{"compound": "(001) Li₂BaI₄ surface", "space_group": "P4/nbm, #125", "method": "r2SCAN+rVV10", "E_vac − E_VBM [eV]": 5.87}
{"compound": "NbN on 1.4 nm HfO2 and 0.8 nm SiO2, oxygen plane with 3 N, contact plane with 4 Hf, second plane with 4 C", "method": "PBEsol interface lineup with HSE06 oxide band edges", "gate effective work function [eV]": 3.81}
{"compound": "EuFe₂P₂", "space_group": "I4/mmm, #139", "method": "DFT-r2SCAN", "spontaneous magnetization [T]": 0.00, "absolute spin polarisation at the Fermi level [%]": 0.0, "lowest energy among non-FM spin configurations, referenced to FM [meV per magnetic atom]": -57, "experiment": "net moment 1.34 μB/atom (roughly, at 2 K, by magnetisation, on a polycrystal)"}
{"compound": "Si: the Si(001) surface with 2 N, 1 O and 1 H added, and 1 Si removed, structure cac1d5", "method": "PBEsol", "total energy change from the initial state [eV]": -1.07}